Computed values

1. T1-phase sodium niobate, -1.5% biaxial strain in the (001) plane: PBEsol mean atomic volume 11.5 Å3/atom; vs measured: unstrained NaNbO3 (Pbcm): volume = 11.88 Å³/atom (diffraction)
2. MnFe6Co [P4/mmm], -1.5% biaxial strain in the (001) plane, other dimensions held: PET-OMat-S (machine-learned potential) strain energy Es 5.909 meV per atom, mean in-plane stress σ∥ (positive = tensile) -5.660 GPa
3. rhombohedral GaAlAsSb [R3m]: PBE theoretical energy gap 0.43 eV
4. Mn2GaP3 [P-6m2], at 9 GPa: LDA net magnetization 0.10 μB per atom
5. orthorhombic BiSbS3 [Immm], at 2 GPa: rev-vdW-DF2 mean atomic volume 23.5 Å3/atom
6. monoclinic CdHg4ZnTe6 [Cm]: PBEsol mean Te-site bond distance (CN = 4) 2.786 angstrom
7. cubic K2CuAsCl6 [Fm-3m]: SevenNet-l3i5 (machine-learned potential) mean atomic volume 25.5 Å3/atom
8. hexagonal hafnium nitride (HfN) [P6_3mc]: PBEsol DOS near EF (about ±0.2 eV) 0.702 states/eV per atom, mean Fermi speed 3.936 10⁵ m/s
9. A15 vanadium-gallium [Pm-3n]: PBEsol unit-cell edge length a 4.724 angstrom, density ρ 7.010 g/cm³, average nearest-neighbor distance 2.432 angstrom; vs measured: a = 4.816 Å (A15), density = 6.64 g/cm³ (x-ray lattice parameters)
10. orthorhombic Pt4GeSi3 [Cmc2_1], +1% biaxial strain in the (001) plane, other dimensions held: TPSS DOS near EF (about ±0.4 eV) 0.269 states/eV per atom
11. SnTiS4 [P-3m1]: PBE+D3(BJ) formation energy from the elements -0.93 eV per atom
12. orthorhombic KScHf2O6 [Amm2], at 5 GPa: PBEsol hole effective mass mh* harmonically averaged over directions 1.728 m_0
13. InAlSb2 [F-43m]: TPSS (remark: doubtful: it includes the strain energy of another functional's geometry) formation energy from the elements -0.08 eV per atom
14. monoclinic AgCrTaO5 [C2/c]: PBE+U net magnetization 0.25 μB per atom
15. TaTiGeSi3 [C2]: PBE DOS near EF (about ±0.2 eV) 0.274 states/eV per atom
16. Li5Fe2V5O12 [C2]: PBE+U net magnetization 0.08 μB per atom
17. orthorhombic chromium arsenide (CrAs) [Pnma]: RPBE DOS near EF (about ±0.2 eV) 0.434 states/eV per atom, degree of spin polarisation around EF -10.53 %, highest spin moment of any atom 2.412 μ_B; vs measured: ordered moment = 1.7 μB (MnP type, for Cr, double helical order)
18. tetragonal Cs2KMnF7 [P4/mbm]: r²SCAN highest spin moment of any atom 2.820 μ_B
19. tetragonal Ta2Te5 [I4/mmm]: PBEsol mean atomic volume 49.8 Å3/atom
20. rhombohedral SnSb2O6 [R3], +0.5% uniaxial strain along [11-20]: LDA strain energy Es 0.035 meV per atom, uniaxial normal stress (compression negative) 0.139 GPa
21. triclinic In5Ga3O12 [P1], +2% biaxial strain in the (001) plane, other dimensions held: PBE conduction-band effective mass 0.12 m_0
22. trigonal In6P5As [P3m1]: GFN1-xTB (tight binding) (remark: without LO-TO splitting) highest Γ-point phonon frequency 352 1/cm
23. MnBi2Te4, sheet: PBE E_vac − E_VBM 4.81 eV
24. tetragonal MnFe2Ni [P4/mmm], -1% uniaxial strain along [001]: CHGNet 0.3.0 (machine-learned potential) strain energy Es 0.154 meV per atom, uniaxial normal stress (compression negative) -0.668 GPa
25. GeSiC2 [R3m], at 1 GPa: PBE+D3(BJ) relative volume change -5.123 %
26. trigonal Nb4BPTe2 [P-3m1]: PBE density ρ 7.621 g/cm³, average nearest-neighbor distance 2.518 angstrom, unit-cell edge length a 3.616 angstrom, cell parameter along the c axis 12.86 angstrom, mean Te-site bond distance (CN = 6) 2.940 angstrom
27. aluminum monosulfide (AlS), two-dimensional structure, on the lattice of GaS: PBEsol (remark: without LO-TO splitting) highest Γ-point phonon frequency 492 1/cm
28. orthorhombic KLaTi2O6 [Amm2]: HSE06 theoretical smallest direct gap 3.603 eV
29. tetragonal BaSnHf2O6 [P4/mmm]: SCAN (remark: doubtful) hole effective mass mh* harmonically averaged over directions 1.559 m_0
30. orthorhombic Cs2SnBr3I3 [Fmm2], -2.4% biaxial strain in the (100) plane: HSE06@PBE theoretical smallest direct gap 1.335 eV; vs measured: unstrained Cs2SnBr3I3 (cubic, Fm-3m): band gap = 1.43 eV
31. tetragonal PbCdH4 [P4/mmm]: AM05 formation energy from the elements 0.49 eV per atom
32. monoclinic Sr6Ru2ZnO12 [C2/m], -2.4% biaxial strain in the (001) plane: PET-OMAD-S+D3(BJ) (machine-learned potential) strain energy Es 12.77 meV per atom, mean in-plane stress σ∥ (positive = tensile) -6.898 GPa